DFT results

Task: estimate the HSE06@PBE result for magnesium zinc oxide (MgZnO₂) (P4̄m2, No. 115) (+2.4% biaxial strain in the (001) plane, other dimensions held).
Answer: calculated minimum vertical band gap 3.424 eV
In experiments on MgZnO2 (alloy, P63mc), the band gap is 4.5 eV (film).

Q: What does PBE give for PtGe (I-4m2)?
A: The near-Fermi-level density of states (DOS, window half-width ≈ 0.2 eV) is 0.500 states/eV per atom.

Task: estimate the r2SCAN result for copper aluminum molybdenum sulfide (CuAlMo₂S₈) (P2, No. 3).
Answer: average distance from the S site to its 3 nearest neighbors 2.387 Å

Task: estimate the r2SCAN result for iron platinum germanide (Fe₆PtGe) (P4/mmm, No. 123).
Answer: near-Fermi-level density of states (DOS, window half-width ≈ 0.2 eV) 0.747 states/eV per atom, spin polarisation of the electronic states near the Fermi level -58.34 % and maximum local spin moment 2.954 μ_B